DFT results

1. intermetallic ScHfSn (P4/nmm): PBEsol cell volume per atom 22.7 Å³/atom
2. ordered In0.875Ga0.125Sb (P-4m2), +1.6% uniaxial strain along [110]: PET-MAD-S 1.6+D3(BJ) (machine-learned potential) cell volume per atom 33.8 Å³/atom
3. intermetallic CoAgBi6 (R-3): PBEsol cell volume per atom 26.8 Å³/atom
4. Al3InAs3P (Amm2): r2SCAN cell volume per atom 23.5 Å³/atom
5. arsenic(II) sulfide (AsS) (C2/c), at 6 GPa: MACE-MPA-0+D3(BJ) (machine-learned potential) cell volume per atom 20.2 Å³/atom [observed: AsS (C2/c) at ambient pressure: volume 25.38 Å³/atom (diffraction)]
6. scandium hafnium nitride ScHfN (P-6m2), at 7.5 GPa: OFR2 cell volume per atom 14.5 Å³/atom
7. Ge4SSeTe2 (Fmm2): r2SCAN cell volume per atom 25.4 Å³/atom
8. Cd2CoPtN (P4/mmm): HSE06 cell volume per atom 15.2 Å³/atom